DFT results

NiPt2Co in Pmmm, (1 1 0) facet, 6.4 Å thick / DFT (PBEsol) / specific surface energy 2.1 J m⁻²
ordered Ga0.25Al0.75N in P3m1, zinc substitutional on gallium (Zn_Ga), site fraction 1/4 / DFT (PBEsol) / calculated widest band gap in the vicinity of the Fermi level 3.072 eV / calculated HOMO-LUMO energy gap ΔEHL 0.000 eV; vs lab value: Ga0.25Al0.75N (alloy, wurtzite, P63mc): band gap = 5.25 eV (film, 300 K, deep-UV photoluminescence)
GaInSSe in R3m, ultrathin sheet, layer count 2 / DFT (r2SCAN) (remark: doubtful) / E_vac − E_CBM 4.3 eV
SnPb3S4 in P4/mmm, neutral sulfur-site vacancy (V_S) (next to 5 Pb and 1 Sn), 32 atoms/cell / DFT (PBE) / average outward relaxation of the first-neighbor shell around the defect -0.080 angstrom / maximum host-atom displacement 0.354 angstrom